ordered Sn$_{0.4}$Ge$_{0.2}$Si$_{0.4}$ (C2/m, monoclinic), substitutional Sb impurity at the Ge site, on 1 of 6 sublattice sites; HSE06 hybrid DFT (remark: doubtful); density of states within about 0.4 eV of the Fermi level: 0.262 states/eV per atom
tetragonal strontium titanate (I4/mcm, tetragonal); DD-PBE0; calculated widest gap near the Fermi level: 3.453 eV; calculated gap between filled and empty levels: 3.453 eV [expt.: band gap = 3.22 eV (perovskite, single crystal, 8 K, photoluminescence)]
Ga$_{7}$AlN$_{6}$P$_{2}$ (P3m1, trigonal); HSEsol; density of states within about 0.4 eV of the Fermi level: 0.032 states/eV per atom
(110) MgNi$_{2}$H$_{3}$ surface (Cmce, orthorhombic), 6.0 Å thick film; r2SCAN meta-GGA; distance between the film's outermost nuclei: 5.354 Å; shortest distance between two atoms: 1.567 Å
Ti3SiO8 (Immm); r2SCAN meta-GGA; volume: 9.8 Å³ per atom
La$_{2}$Ir$_{3}$CuAl$_{4}$ (C222, orthorhombic), neutral Cu on the Al site (site 1 of 3), 30 atoms per supercell, pure elements as reference; r2SCAN meta-GGA; formation energy: 1.38 eV
(001) Mg$_{2}$Pd$_{4}$Sn$_{3}$ surface (C2/m, monoclinic), 9.1 Å thick film; r2SCAN meta-GGA; surface energy: 0.83 J/m²
In$_{6}$GaAs$_{7}$ (P1, triclinic), substitutional Te impurity at the As site (site 3 of 4), on 1 of 14 sublattice sites; DFT-LDA (remark: doubtful: it includes the strain energy of another functional's geometry); substitution energy: 0.40 eV